DFT results

AM05 run on kotulskite (PdTe) in P63/mmc, -2.25% uniaxial strain along [0001] finished: lowest zone-centre optic mode frequency (negative when imaginary) = 67.72 1/cm
vdW-DF3-opt2 run on HfS2 in P63mc, hexagonal (remark: without LO-TO splitting) finished: maximum zone-center phonon frequency (no LO-TO splitting) = 328 1/cm; vs experimental value: HfS2 (P-3m1): highest zone-centre phonon 336 cm⁻¹ (single crystal, Raman scattering)
r2SCAN run on VPd2Ag in P4/mmm, tetragonal finished: volume per atom = 15.0 Å^3/atom
PBEsol+DMFT run on V6Mn4CoPd in I4/mmm, tetragonal finished: maximum PM-phase persistent d-shell moment = 0.913 μB, largest instantaneous d-shell moment m_inst = 2.024 μB, quasiparticle mass enhancement = 1.800
PET-OMat-S (machine-learned potential) run on NaNbO3 in P4mm, tetragonal finished: volume per atom = 13.2 Å^3/atom; vs experimental value: NaNbO3 (Pbcm): volume 11.88 Å³/atom (diffraction)
r2SCAN run on YMoC2 in P63/mmc, hexagonal finished: formation energy per atom = -0.32 eV atom⁻¹
HSE06 run on NiAgIn4 in P4/mmm finished: density of states within about 0.2 eV of the Fermi energy = 0.291 states/eV per atom
r2SCAN run on MoIr5 in Cmmm, orthorhombic, external pressure of 12 GPa finished: lowest zone-centre optic mode frequency (negative when imaginary) = 112.8 1/cm